Calculated properties

compound & space group & system & method & remark & result & measured \\
\hline
MnFe3 & P63/mmc & - & PBEsol & doubtful & calculated band gap 0.00 eV & - \\
CaCu$_{2}$As$_{2}$ & P4/nmm & - & LDA & - & density of states within about 0.2 eV of the Fermi level 0.264 states/eV per atom & - \\
monoclinic benzene (C6H6) & P21/c & at 4 GPa & LDA & - & mean electron mass 0.89 electron masses & - \\
ZrIr2Au & P4/mmm & - & PBEsol & - & energy of formation -0.59 eV per atom & - \\
Mg$_{2}$HfPb & P4/mmm & - & HISS & - & volume 21.6 Å³ per atom & - \\
Ag$_{5}$Al$_{3}$ & C2/m & - & HSE06 & - & calculated band gap 0.00 eV & - \\
CS$_{2}$ & P4$_{2}$/mnm & - & rVV10 & - & elastic constant C33 11.25 GPa; elastic constant C44 3.30 GPa; Poisson's ratio (Hill average) 0.391 & - \\
Cs2UO2Cl4 & C2/m & +1.5% biaxial strain in the (001) plane & PBEsol & - & energy relative to the unstrained cell 0.837 meV/atom; mean in-plane stress, positive in tension 0.306 GPa & - \\
AuH$_{4}$WNTe$_{4}$ & I$\bar{4}$ & - & rev-vdW-DF2 & without LO-TO splitting & top optical phonon 3195 cm⁻¹ & - \\
Pt$_{4}$Ni$_{3}$Ga & I4/mmm & - & LDA & doubtful: it includes the strain energy of another functional's geometry & energy of formation -0.25 eV per atom & - \\
Ag$_{2}$HgGeSe$_{2}$Te$_{2}$ & Ama2 & - & PBEsol & doubtful: it relaxed to a cell whose proportions differ from the given one's by over 8% & density of states within about 0.4 eV of the Fermi level 0.412 states/eV per atom; energy relative to the Fmm2 order 66.53 meV/atom & - \\
C$_{10}$H$_{10}$Cl$_{2}$HgN$_{6}$O$_{2}$ & P$\bar{1}$ & P = 0.5 GPa & r²SCAN+rVV10+SOC & - & volume 10.4 Å³ per atom & C10H10Cl2HgN6O2 (P-1) at ambient pressure: volume = 11.54 Å³/atom (298 K, diffraction) \\
La$_{4}$Se$_{3}$ & R$\bar{3}$m & - & rev-vdW-DF2 & - & volume 30.6 Å³ per atom & - \\
ZrGeSi$_{4}$N$_{8}$ & I$\bar{4}$ & - & GFN1-xTB (tight binding) & doubtful: the cell is unstable against strain in DFT & shear modulus (Hill average) 51.53 GPa; Young's modulus (Hill average) 141.0 GPa; elastic constant C11 231.4 GPa; elastic constant C12 174.1 GPa; elastic constant C13 151.8 GPa; elastic constant C33 199.4 GPa & - \\
C$_{9}$H$_{8}$BrNTe & P$\bar{1}$ & - & rVV10 & - & energy of formation 0.04 eV per atom & - \\
V$_{2}$OF$_{5}$ & C2 & -3.6% isotropic strain within the (001) plane & BEEF-vdW & - & density of states within about 0.2 eV of the Fermi level 0.614 states/eV per atom; spin polarisation near the Fermi level 100 %; largest spin moment on one atom 1.508 μB & - \\
BaCdCu2P2 & P-3m1 & - & PBEsol & - & energy of formation -0.43 eV per atom & - \\
C2I4O2Pt2 & C2/c & -1.6% biaxial strain in the (010) plane & r²SCAN+D3(BJ) & doubtful & mean electron mass 2.11 electron masses & - \\
NbWAu$_{8}$ & P4/m & - & TM & - & density of states within about 0.2 eV of the Fermi level 0.995 states/eV per atom & - \\
TaW$_{3}$S$_{5}$Te$_{3}$ & P3m1 & (0001)-plane biaxial strain: -2.25%, cell clamped out of plane & rev-vdW-DF2 & - & density of states within about 0.4 eV of the Fermi level 0.271 states/eV per atom; energy relative to the unstrained cell 16.08 meV/atom; mean in-plane stress, positive in tension -5.670 GPa & - \\
HfMnRhNi & P-42m & - & PET-OMat-S (machine-learned potential) & - & energy of formation -0.42 eV per atom & - \\
Ir$_{2}$Pt$_{5}$Ge$_{3}$Si$_{5}$ & R3m & - & r²SCAN & - & density of states within about 0.4 eV of the Fermi level 0.410 states/eV per atom & - \\
Li$_{3}$VO$_{4}$ & P2/c & - & r²SCAN & - & hole mass (harmonic mean over directions) 1.420 m_e & - \\
RuGe & C2/m & - & SevenNet-l3i5 (machine-learned potential) & - & volume 15.8 Å³ per atom & - \\